Computed values

Ba2HfO4 (space group Pbam), face: (0 1 0) by r2SCAN+rVV10 → relative area of the {010} form in the equilibrium morphology 4 %
D019 SnV3, without spin polarization by r2SCAN → atomic volume 15 Å³ per atom [observed: SnV3 (P63/mmc): volume 15.99 Å³/atom (diffraction)]
Ba3Mo2O9 (space group R-3c) by r2SCAN → compression modulus 77 GPa
N24Nb7TaZn16 (space group Pm) by r2SCANh → formation enthalpy -0.6 eV atom⁻¹
ReRh2Ti3 (space group P4/mmm) by r2SCAN → formation enthalpy -0.8 eV atom⁻¹
Cu2Ga2STe3 (space group C2), copper-site molybdenum by the study of a defect (r2SCAN+rVV10, along one configuration coordinate) → full width at half height of the defect luminescence band at 300 K 0.22 eV, total Huang-Rhys (HR) factor of the defect centre 7.5
vysotskite (PdS) (space group P42/m), (352) surface by r2SCAN+rVV10 (remark: may be polar) → γ_surf 1.2 J/m^2
(010) Fe6Ga6Mn surface (space group Immm) by RPBE → RPBE-calculated hydrogen adsorption energy ΔE_H* -0.71 eV, OH adsorption energy (RPBE) -0.36 eV, ΔE(*H) − ΔE(*OH) (GGA-RPBE) -0.35 eV
BaPd5 (space group P6/mmm), neutral palladium vacancy by r2SCAN with the RPA's correction → RPA-corrected palladium vacancy formation energy 0.85 eV
BCNa (space group P6_3/mmc) by r2SCAN → compression modulus 144 GPa
AsCuO4Pb (space group P-1) by r2SCAN → ion-clamped dielectric constant (r²SCAN) 4.29
Sr2La8GeSi5O26 (space group P1) by HSE06 → calculated VBM–CBM gap 6.3 eV
Ca3CuPd (space group R3) by r2SCAN → theoretical density 3.66 g/cm3, formation energy ΔEcp relative to the most competing phases 19 meV/atom, atomization energy per atom 3.20 eV atom⁻¹, electronic DOS g(EF) 0.47 per eV per atom
chalcopyrite AISe by r2SCAN+rVV10 → compression modulus 54 GPa [observed: bulk modulus 42 GPa (chalcopyrite)]
Ag8Bi7F32Ti (space group I4/mmm) by r2SCAN0 → calculated VBM–CBM gap 4.1 eV
(011) Mo4O15Y2 surface (space group P2_1/c), on: anion by r2SCAN+U → energy of adsorption Ead of H bound to an anion -0.35 eV
Cd2HgSSe2 (space group Cmc2_1) by HSE06 → calculated VBM–CBM gap 1.2 eV
CaNiSn3 (space group Cmmm) by r2SCAN → atomic volume 24 Å³ per atom
Bi7CoAl8(BO3)16 (space group C2), (11-1) surface by r2SCAN (remark: may be polar) → γ_surf 0.9 J/m^2
B2 MnNi (space group Pm-3m), interstitial Be by r2SCAN → single-atom beryllium binding energy in the host -2.92 eV, relaxation volume of one Be interstitial 11.3 Å3, net cell magnetic moment change ΔM for one added Be atom -4.2 Bohr magnetons
AlTaO4 (aluminum orthotantalate) (space group C2/m), interstitial lithium by r2SCAN (remark: may include the filling of a band) → single-atom lithium binding energy in the host -0.07 eV, insertion voltage for a single Li atom -0.07 V
rock-salt lead monoselenide (space group Fm-3m) by HSE06 → calculated VBM–CBM gap 0.7 eV [observed: band gap 0.27 eV (halite)]
BiInS3 (space group P2_1/m), neutral sulfur vacancy, sulfur chemical potential at its upper limit by r2SCAN+rVV10 → E_f 1.5 eV
(010) CdF7HfRb surface (space group Cmcm) by r2SCAN → CO adsorption energy E_ads from the exchange-correlation functional used in this trial -0.297 eV, adsorbate bond length d(CO) 1.124 Å